DFT results

Crystal; Symmetry; System; Functional; Remark; Result; experiment
orthorhombic KPrCdSe₃; #63; -; PBEsol; -; "density of states within about 0.4 eV of the Fermi energy 0.931 states/eV per atom; electron spin polarization in an energy window around EF 99.99 %; highest spin magnetic moment among all atomic sites 2.034 μB"; -
orthorhombic ZrScRu; #47; -; LDA; -; density of states within about 0.4 eV of the Fermi energy 0.864 states/eV per atom; -
CrSb2; Pnn2; -1% uniaxial strain along [100]; LDA; -; "density of states within about 0.4 eV of the Fermi energy 0.429 states/eV per atom; highest spin magnetic moment among all atomic sites 2.895 μB"; unstrained CrSb2 (marcasite, Pnnm): ordered moment 1.94 μB (for Cr, neutron diffraction)
HfSnSe4; P-1; -; r²SCAN+D3(BJ); -; density of states within about 0.4 eV of the Fermi energy 0.247 states/eV per atom; -
orthorhombic SrCu₂O₃; #59; -2% uniaxial strain along [001]; r2SCAN; -; density of states within about 0.4 eV of the Fermi energy 0.294 states/eV per atom; -
orthorhombic CoIn₂; #70; -0.75% uniaxial strain along [001]; PBEsol; -; "density of states within about 0.4 eV of the Fermi energy 0.938 states/eV per atom; strain energy per atom 0.504 meV per atom; σ (uniaxial, tension positive) -1.242 GPa"; -
rhombohedral Ga₆AlN₃As₄; #160; -; r2SCAN; -; density of states within about 0.4 eV of the Fermi energy 0.074 states/eV per atom; -
Ta6CuAu; P4/mmm; on the lattice of Ta6AgAu; r2SCAN; -; density of states within about 0.4 eV of the Fermi energy 0.871 states/eV per atom; -
hexagonal Cr₃GaC₂; #194; -; GAM; -; "density of states within about 0.4 eV of the Fermi energy 0.773 states/eV per atom; electron spin polarization in an energy window around EF 55.20 %; highest spin magnetic moment among all atomic sites 1.869 μB"; -
trigonal InSb₄Te₇; #164; -; optPBE-vdW; -; density of states within about 0.4 eV of the Fermi energy 0.281 states/eV per atom; -
Fe4Pt6CoNi; P4/mmm; at 8 GPa; HSE06; -; "density of states within about 0.4 eV of the Fermi energy 0.402 states/eV per atom; electron spin polarization in an energy window around EF -46.30 %; highest spin magnetic moment among all atomic sites 3.421 μB"; -
orthorhombic Fe₅Ni₄Si₃; #44; Imm2 order with 50% unlike pairs; PBEsol; -; "density of states within about 0.4 eV of the Fermi energy 0.787 states/eV per atom; electron spin polarization in an energy window around EF -24.35 %; highest spin magnetic moment among all atomic sites 2.518 μB; relative energy vs. the Imm2 ordering with 67% heteroatomic pairs -17.63 meV per atom"; -
Rh21NiPt2; Immm; -; r2SCAN; -; "density of states within about 0.4 eV of the Fermi energy 1.359 states/eV per atom; electron spin polarization in an energy window around EF 0.56 %; highest spin magnetic moment among all atomic sites 1.055 μB"; -
tetragonal ZrMnPt₂; #123; on the lattice of ZrMnRh2; r2SCAN; -; "density of states within about 0.4 eV of the Fermi energy 0.703 states/eV per atom; highest spin magnetic moment among all atomic sites 3.774 μB"; -
tetragonal Sc₆Ru₄FeCo; #123; +1% uniaxial strain along [100]; r2SCAN; -; "density of states within about 0.4 eV of the Fermi energy 0.684 states/eV per atom; electron spin polarization in an energy window around EF -28.04 %; highest spin magnetic moment among all atomic sites 2.783 μB"; -
trigonal WSn₃S₂Se₆; #156; -; MGGAC; -; density of states within about 0.4 eV of the Fermi energy 0.092 states/eV per atom; -
monoclinic HfZr₂Pd₄As₄; #6; +2.25% uniaxial strain along [001], other dimensions held; r2SCAN; doubtful: the average over energy may be far from the value at the Fermi level itself, and can even change the other way; density of states within about 0.4 eV of the Fermi energy 0.210 states/eV per atom; -
trigonal HfSnTe₄; #164; at 2 GPa; BEEF-vdW; -; density of states within about 0.4 eV of the Fermi energy 0.410 states/eV per atom; -
TaTiSi4; P2/c; -1.5% biaxial strain in the (100) plane; HSE06; -; "density of states within about 0.4 eV of the Fermi energy 0.215 states/eV per atom; strain energy per atom 8.042 meV per atom; average in-plane stress (σxx + σyy)/2 (tensile > 0) -6.333 GPa"; -
tetragonal TaW₂Mo₅; #123; -; PBEsol; -; "density of states within about 0.4 eV of the Fermi energy 0.485 states/eV per atom; ΔE vs. I4/mmm order -1.006 meV per atom"; -
monoclinic Ba₃Li₃CdAu₄; #8; on the lattice of Ba3Mg3CdAu4; r2SCAN; -; density of states within about 0.4 eV of the Fermi energy 0.506 states/eV per atom; -
orthorhombic niobium digermanide (NbGe₂); #62; -; optB88-vdW; -; density of states within about 0.4 eV of the Fermi energy 0.578 states/eV per atom; -
trigonal Ba₃La₆CoCu₂; #163; -; r²SCAN+rVV10; -; "density of states within about 0.4 eV of the Fermi energy 1.442 states/eV per atom; relative energy vs. the P-31m ordering with 67% heteroatomic pairs -4.108 meV per atom"; -
La4OsRhFe2Si8; Cm; +1% biaxial strain in the (001) plane; optPBE-vdW; -; "density of states within about 0.4 eV of the Fermi energy 0.551 states/eV per atom; strain energy per atom 2.511 meV per atom; average in-plane stress (σxx + σyy)/2 (tensile > 0) 2.157 GPa"; -